DFT results

We ran DFT-HSE06 on EuHgPb(10-10) surface in No. 186 (4.3 Å thick film) (remark: doubtful) and found that its work function is 3.59 eV.
We ran PBEsol+DMFT on C38-type MnAlGe and found that its largest lasting moment of a d shell in the paramagnet is 1.794 μB and its largest instantaneous moment of a d shell is 2.481 μB.
In experiments on InAs (F-43m), the band gap is 0.42 eV (at 2 K, by photoluminescence, on a single crystal). When InAs(001) surface in No. 136 (10.8 Å thick film) is calculated with DFT-HSE06, the calculated smallest direct gap is 0.875 eV.
When TiRhCu in No. 107 is calculated with DFT-PBEsol, the density of states within about 0.2 eV of the Fermi level is 0.491 states/eV per atom and the mean Fermi velocity is 2.862 10⁵ m/s.